We ran r2SCAN meta-GGA on Rh2CoNi (space group C2/m) and found that its E_form is 0.03 eV atom⁻¹.
We ran HSE06 hybrid DFT on In3As2Sb (space group Imm2) (remark: doubtful: it includes the strain energy of another functional's geometry) and found that its E_form is -0.31 eV atom⁻¹.
When Ba2IrO4 (space group I4/mmm) is calculated with LAK, the DOS near EF (about ±0.2 eV) is 0.504 states/eV per atom.
We ran DFT-LDA on LiSrCuF6 (space group P312) and found that its elastic stiffness coefficient c44 is 47.27 GPa, its largest on-site spin moment is 1.037 μ_B, its ν (Hill average) is 0.341, its vL (polycrystal) is 5.200 km/s, its polycrystalline transverse sound velocity is 2.553 km/s and its ΘD (elastic) is 369.9 K.
When Na2YInO4 (space group P2/m) is calculated with r2SCAN+D3(BJ), the εs is 11.5.
When CuLi (space group Pm-3m) is calculated with BEEF-vdW (remark: without LO-TO splitting), the highest optical phonon frequency at Γ is 326 cm-1.
We ran GW (G0W0 from r2SCAN) on SrCaNCl (space group R-3m) and found that its calculated bandgap energy is 3.59 eV.
As measured, unstrained BaAg2SnS4 (orthorhombic, I222) has a band gap of 1.88 eV (single crystal). We ran DFT-LDA on BaAg2SnS4 (space group I222) (-1.2% uniaxial deformation along [010]) and found that its calculated bandgap energy is 0.26 eV.
We ran r2SCAN meta-GGA on TiMoZn4 (space group F-43m) and found that its E_form is -0.15 eV atom⁻¹.
We ran HSE06 hybrid DFT on NiAgPb4 (space group P4/mmm) and found that its E_form is 0.09 eV atom⁻¹.
When KNaCdO2 (space group C2/m) is calculated with DFT (PBEsol), the E_form is -1.17 eV atom⁻¹.
When ordered Rb2Se0.5Te0.5 (space group P4/mmm) is calculated with DFT (PBEsol) (remark: doubtful), the orientationally averaged effective hole mass (harmonic average) is 2.392 m_0.
Experimentally, unstrained KN3 (I4/mcm) has an electronic permittivity of 2.3. We ran r2SCAN meta-GGA on tetragonal potassium azide (-2% uniaxial deformation along [100]) and found that its frequency of the lowest Γ-point optical mode (negative values denote imaginary frequencies) is 104.0 cm-1, its average high-frequency dielectric constant is 2.491 and its long-wavelength refractive index n∞ averaged over polarisation directions is 1.578.
We ran r2SCAN meta-GGA on LiHg2AlSe4 (space group I-4) and found that its frequency of the lowest Γ-point optical mode (negative values denote imaginary frequencies) is 28.23 cm-1, its average high-frequency dielectric constant is 6.913 and its long-wavelength refractive index n∞ averaged over polarisation directions is 2.629.
When Sr2CaO3 (space group P-3m1) is calculated with SevenNet-0 (machine-learned potential), the largest normal-mode wavenumber at the simulation cell's Brillouin-zone center is 418.1 cm-1.
We ran HSE06 hybrid DFT on CsK2ScP2O8 (space group P-3m1) (uniaxially strained by +2.4% along [11-20], zero transverse strain) and found that its calculated min. direct gap is 6.092 eV, its strain-induced change in total energy is 4.116 meV/atom and its uniaxial normal stress (compression negative) is 3.587 GPa.
When Cr5Pt (space group Cmmm) is calculated with r2SCAN+SOC (remark: doubtful), the DOS near EF (about ±0.2 eV) is 0.421 states/eV per atom, the largest on-site spin moment is 3.174 μ_B and the maximum absolute local orbital moment is 0.041 μ_B.
We ran DFT (PBEsol) on LaMg6In2 (space group P4/mmm) (cell parameters taken from SrMg6In2) and found that its frequency of the lowest Γ-point optical mode (negative values denote imaginary frequencies) is 55.62 cm-1.
When CaZr2Ni2 (space group I4/mmm) (cell parameters taken from CaZr2Ir2) is calculated with r2SCAN+rVV10, the calculated bandgap energy is 0.00 eV.
When Al3Pt (space group Pm-3m) is calculated with r2SCAN+SOC, the DOS near EF (about ±0.2 eV) is 0.413 states/eV per atom.
We ran r2SCAN meta-GGA on Ra2SrHf2O7 (space group I4/mmm) (cell parameters taken from Ba2SrHf2O7) (remark: without LO-TO splitting) and found that its highest optical phonon frequency at Γ is 794 cm-1.
We ran DFT-LDA on Cu2TlAlOSe3 (space group P1) and found that its E_form is -0.61 eV atom⁻¹.
When PtGe3S4Se2Te2 (space group P1) is calculated with HSE06+D3(BJ) (remark: doubtful), the orientationally averaged effective hole mass (harmonic average) is 0.495 m_0.
We ran SCAN on Sr2CuO3 (space group Immm) and found that its DOS near EF (about ±0.2 eV) is 0.116 states/eV per atom.
In experiments on Cs2PtBr6 (Fm-3m), the optical gap is 1.88 eV (powder). We ran DFT-LDA on vacancy-ordered double perovskite Cs2PtBr6 (space group Fm-3m) and found that its calculated bandgap energy is 1.18 eV.
When NbW (space group Cmmm) (under 7.5 GPa) is calculated with r2SCAN meta-GGA, the cell length a is 3.186 angstrom, the b is 4.513 angstrom, the unit-cell edge length c is 4.526 angstrom, the density ρ is 14.12 g/cm³, the ⟨dNN⟩ is 2.762 angstrom and the shortest Nb–neighbor distance in the first coordination shell is 2.762 angstrom.
In experiments on Lu2Si2O7 (C2/m), the volume is 12.51 Å³/atom (293 K, diffraction). We ran optB88-vdW on Lu2Si2O7 (space group C2/m) and found that its volume is 12.8 Å³/atom.
We ran DFT-LDA on ScZn4Al (space group F-43m) and found that its volume is 14.9 Å³/atom.
When Ga2AlP2As (space group Cm) (+0.8% uniaxial deformation along [100]) is calculated with r2SCAN meta-GGA, the volume is 21.2 Å³/atom.
We ran r2SCAN meta-GGA on Ba2LiAuAs2 (space group P-6m2) (remark: without LO-TO splitting) and found that its highest optical phonon frequency at Γ is 340 cm-1.
We ran PET-OMAD-S (machine-learned potential) on Ru3Mo3Al2 (space group R32) and found that its E_form is -0.17 eV atom⁻¹.
We ran MS1 on Hf3As4 (space group I-43d) and found that its volume is 18.6 Å³/atom.